[DFT (PBEsol)] ordered In0.25Ga0.75As0.5Sb0.5 (space group #6), -1% biaxial strain parallel to (001): volume = 26.6 Å³ per atom
[PET-OMat-S (machine-learned potential)] ordered Sn0.25Si1.75GeC (space group #156), -0.8% biaxial strain parallel to (0001): volume = 16.2 Å³ per atom
[r2SCAN meta-GGA] TiCoNi2Al2 (space group Amm2), at 8 GPa: volume = 11.8 Å³ per atom
[WC] Sc3TiO6 (space group P-62m): volume = 13.9 Å³ per atom
[DFT (PBE)] M'-lutetium orthotantalate, pressurized to 5 GPa: volume = 11.9 Å³ per atom [observed: LuTaO4 (P2/c) at ambient pressure: volume 11.92 Å³/atom (diffraction)]
[r2SCAN meta-GGA] Ti8C5 (space group #166), +1% biaxial strain parallel to (0001): volume = 12.5 Å³ per atom
[MACE-MPA-0 (machine-learned potential)] CuAg3O2 (space group #166): volume = 17.2 Å³ per atom
[DFT (PBEsol)] Tc2N3F3 (space group C2): volume = 12.2 Å³ per atom